r2SCAN predicts that CaPdSnGe (space group R3m) has a DOS within ~0.2 eV of E_F of 0.377 states/eV per atom and an avg. Fermi velocity v_F of 5.682 10⁵ m/s. SevenNet-l3i5 (machine-learned potential) predicts that MnFeZrGe2 (space group I-4m2) (6 GPa) has a mean atomic volume of 14.7 Å^3/atom. PBEsol predicts that Ba2Sc2O5 (space group Pbam) has a median optical transition energy E_med of 7.859 eV. rVV10 predicts that Ti2Nb3Ru5 (space group P4/mmm) (remark: doubtful: it includes the strain energy of another functional's geometry) has an enthalpy of formation of -0.42 eV atom⁻¹. HSE06 predicts that Pt2NiSn (space group P4/mmm) has a calculated E_g of 0.00 eV. WC predicts that scheelite CaWO4 has an enthalpy of formation of -2.67 eV atom⁻¹. In experiments on CaWO4 (I41/a), the formation enthalpy is -1645.2 kJ/mol, or -2.8418 eV/atom (single crystal, 298 K). QSGW gives ilmenite-type LiNbO3 (space group R-3) a calculated minimum direct energy gap of 7.003 eV. As measured, LiNbO3 (R3c) has a smallest direct gap of 4.12 eV (optical absorption). r2SCAN gives TiCu2Al4 (space group R-3m) a DOS within ~0.2 eV of E_F of 0.295 states/eV per atom. PBEsol predicts that Tl2SeCl4Br2 (space group I4/mmm) ((001) plane strained biaxially by -1.5%) has a strain energy per atom of 1.410 meV atom⁻¹ and a mean in-plane normal stress in the tension-positive convention of -0.521 GPa. PET-OMAD-S (machine-learned potential) gives AgZnIn2 (space group R-3m) an enthalpy of formation of 0.05 eV atom⁻¹. evGW0@r2SCAN gives GeIBr2 (space group C2/m) (2 GPa) a calculated E_g of 4.37 eV. PET-OMAD-S (machine-learned potential) gives CaCN2 (space group I-42d) an enthalpy of formation of -0.79 eV atom⁻¹. When CaCN2 (R-3m) is measured, the formation enthalpy is -0.9105 eV/atom. B1WC predicts that LiSrHfNbO6 (space group F-43m) has a mean atomic volume of 12.8 Å^3/atom. HSE06 gives Sr5CaO6 (space group C2/m) a minimum first-shell distance around O of 2.485 Å and a longest O bond length in the first coordination shell of 2.628 Å. PBEsol gives Co4Ag3Al (space group Cm) (ferromagnetically ordered) a net magnetic moment μ of 0.70 Bohr magnetons per atom. TASK gives C6H14P4O4Te2 (space group P-1) an electron band mass of 0.89 m₀. HSE06 predicts that Cd3Hg2Se3TeS (space group Cm) has a mean atomic volume of 29.6 Å^3/atom. AM05 gives IrSn8 (space group P-62m) a DOS within ~0.2 eV of E_F of 0.479 states/eV per atom. r2SCAN predicts that CaGeTe2 (space group Fd-3m) has a strong-absorption edge at α = 10 × 10⁴ cm⁻¹ of 2.098 eV, a reflectance at 589 nm of 45.27 %, an index of refraction at 589 nm of 5.064, an index of refraction at 193 nm of 0.634 and an imaginary refractive index (193 nm) of 1.654. vdW-DF-cx gives LiAg3 (space group Pm-3m) (remark: doubtful) a DOS within ~0.2 eV of E_F of 0.273 states/eV per atom. PBEsol predicts that GdCuAl4Ge2 (space group R-3m) (keeping the GdAuAl4Ge2 lattice) has a DOS within ~0.2 eV of E_F of 0.302 states/eV per atom, a spin polarization P close to the Fermi level of -37.36 % and a maximum atom-resolved spin moment of 6.957 μB. r2SCAN gives TbPdAl5 (space group P4/mmm) a v_t (polycrystal) of 3.651 km/s and a θ_D from elastic constants of 457.4 K. PBEsol predicts that In2Ga3Al3As8 (space group P3m1) (P3m1 ordered phase, 20% dissimilar pairs) has an enthalpy of formation of -0.30 eV atom⁻¹. r2SCAN+D3(BJ) predicts that As2Te5 (space group C2/m) ((100) plane strained biaxially by +2%) has a longest Te bond length in the first coordination shell of 3.011 Å. optB88-vdW gives Zn2SnSSe2 (space group Imm2) a calculated E_g of 0.00 eV. PBEsol predicts that Ta2Nb2C3 (space group C2/m) has a DOS within ~0.2 eV of E_F of 0.368 states/eV per atom. PBEsol+DMFT predicts that HfRu2Cu (space group P4/mmm) (8 GPa) has a largest long-lived d-shell local moment in the paramagnetic state of 0.209 μB, a maximum equal-time d-shell moment of 1.511 μB and a quasiparticle mass enhancement 1/Z of 1.217. PBEsol predicts that Ir4Zn3Si (space group I4/mmm) has an enthalpy of formation of -0.35 eV atom⁻¹. r2SCAN gives CoNiIn12 (space group I4/mmm) ((110) plane strained biaxially by +1.5%) a DOS within ~0.4 eV of E_F of 0.547 states/eV per atom and a mean in-plane normal stress in the tension-positive convention of 0.991 GPa. M06-SX predicts that TaI3Br (space group C2/m) has a calculated minimum direct energy gap of 1.301 eV. SevenNet-l3i5 (machine-learned potential) gives YAlCO (space group R-3m) (under uniaxial strain of -2.4% in the [11-20] direction) a strain energy per atom of 5.841 meV atom⁻¹ and a uniaxial stress σ (positive in tension) of -5.798 GPa. HSE06 predicts that PtTeSe (space group P-3m1) (remark: doubtful: it includes the strain energy of another functional's geometry) has an enthalpy of formation of -0.45 eV atom⁻¹.